C8H8Br4 (No. 14) was studied in r²SCAN+D3(BJ), where its mean atomic volume equals 13.1 Å³ per atom. In experiments on it, the volume is 13.40 Å³/atom (173 K, diffraction).
Within HSE06+D3, C1 Te2 (No. 60) (+0.8% (001) biaxial strain) is found to have a d_max from C to its first coordination shell of 1.895 Å and a strain component in the direction normal to (001) of -0.509 %.
Within SevenNet-l3i5 (machine-learned potential), LiRuS3 (R-3) is found to have an E_f of -0.47 eV/atom.
ordered Mn2Ga0.5Al0.5 (No. 65) was studied in r2SCAN meta-GGA (remark: doubtful: a missing or small moment may come from starting with too little spin, or none), where its E_f equals 0.10 eV/atom.
Within r2SCAN meta-GGA, La1 O12 Sc2 Y5 (No. 1) (P = 6 GPa) is found to have a lattice parameter a of 6.524 Å, a unit cell dimension b of 6.523 Å, a lattice parameter c of 6.589 Å, a density of 5.137 g cm⁻³, an average distance from each atom to its closest neighbor of 2.138 Å and a d_min(Y–first shell) of 2.188 Å.
Within AM05, rocksaline MgMoN2 (sheared by +4.5% between the [11-20] and [0001] axes) is found to have a calculated band gap of 0.70 eV.
Within GGA-PBEsol, K2ZrTaN6 (P4/mmm) (P4/mmm order with 67% unlike pairs) is found to have a mean atomic volume of 14.8 Å³ per atom.
Within rVV10, C6H9N3Se2 (P21) (remark: doubtful) is found to have a reciprocal of the direction-averaged inverse hole effective mass of 1.860 m_e.
Within HSEsol, Co1 Mn1 O6 Y2 (No. 148) is found to have a calculated band gap of 0.00 eV.
Within r2SCAN meta-GGA, S2 V1 Zr1 (No. 51) is found to have an E_f of -1.41 eV/atom.
Nb2TaMo6 (C2/m) (-4.5% uniaxial strain along [100]) was studied in r2SCAN meta-GGA, where its mean atomic volume equals 16.1 Å³ per atom.
Within OFR2, Hg2 Mg2 Se5 Sn1 (No. 160) is found to have an average DOS within approximately ±0.2 eV of the Fermi level of 0.160 states/eV per atom.
Al4 Ni1 Rh1 Ru2 (No. 99) was studied in HSE06 hybrid DFT (remark: doubtful), where its average DOS within approximately ±0.2 eV of the Fermi level equals 0.247 states/eV per atom.
Within GGA-PBEsol, Ca2 O6 Ru1 Sb1 (No. 12) is found to have a mean atomic volume of 11.9 Å³ per atom.
Al4 La1 Mg1 (No. 216) was studied in OFR2, where its mean atomic volume equals 20.4 Å³ per atom.
Mg4 Pd2 Y3 (No. 12) was studied in GGA-PBEsol, where its mean atomic volume equals 23.3 Å³ per atom.
Cd1 Ga2 N2 O4 Zn3 (No. 1) was studied in GGA-PBEsol, where its mean atomic volume equals 12.3 Å³ per atom.
Within GGA-PBEsol, Al6 Hf1 Sn4 Ti1 (No. 121) is found to have an E_f of -0.19 eV/atom.
Au1 Cu6 In1 (No. 187) was studied in GGA-PBEsol, where its average DOS within approximately ±0.2 eV of the Fermi level equals 0.235 states/eV per atom.
Within DFT-LDA, Sb1 Sc2 Se1 (No. 166) is found to have a bulk modulus of 85 GPa.
Within r2SCAN meta-GGA, CoPd2Ge4 (C2/m) is found to have a density of 8.491 g cm⁻³, an average distance from each atom to its closest neighbor of 2.425 Å, a lattice parameter a of 12.10 Å, a unit cell dimension b of 3.233 Å, a lattice parameter c of 6.261 Å and a β (conventional cell) of 116.1 °.
C1 F3 I1 (No. 64) (P = 0.5 GPa) was studied in r²SCAN+D3(BJ) (remark: without LO-TO splitting), where its maximum zone-center phonon frequency (no LO-TO splitting) equals 1173 cm-1.
Al1 Au1 Zn2 (No. 123) (lattice parameters set to Ag2AuAl values) was studied in DFT-LDA (remark: doubtful), where its mean Fermi velocity ⟨vF⟩ equals 10.60 10⁵ m/s.
Within r²SCAN+D3(BJ), Se5 Ta1 (No. 63) (P = 4.5 GPa) is found to have an average DOS within approximately ±0.4 eV of the Fermi level of 0.315 states/eV per atom.
Co1 Cu2 W1 (No. 166) was studied in GGA-PBEsol, where its E_f equals 0.36 eV/atom.
Al2 Ir2 Mn1 Pd1 Ti2 (No. 115) (+0.8% (001) biaxial strain) was studied in MACE-MPA-0 (machine-learned potential), where its E_strained − E_unstrained equals 0.493 meV per atom and its half-trace of the in-plane stress tensor (compression negative) equals 0.675 GPa.
Within BLYP, LaKSeTe (R3m) is found to have a bulk modulus of 25 GPa.
Within PBEsol+DMFT, Cr1 N2 Ti1 (No. 8) is found to have a largest long-lived d-shell local moment in the paramagnetic state of 1.913 μB and a largest instantaneous d-shell moment m_inst of 2.458 μB.
Within HSE06 hybrid DFT, Ag2 Ba2 In1 S2 Se4 Y1 (No. 12) (+1.5% uniaxial strain parallel to [100]) is found to have a me* of 0.24 m_e.
Within r2SCAN meta-GGA, Cs3RbO8 (C2) is found to have an E_f of -0.82 eV/atom.
Within r2SCAN meta-GGA, Ag3 Al4 Co6 Rh3 (No. 8) is found to have a mean atomic volume of 13.4 Å³ per atom.
HgInTeI (P3m1) (+1.6% biaxial strain in the (0001) plane, other dimensions held) was studied in DD-RSH-CAM, where its calculated lowest direct band-gap energy E_dir equals 1.504 eV.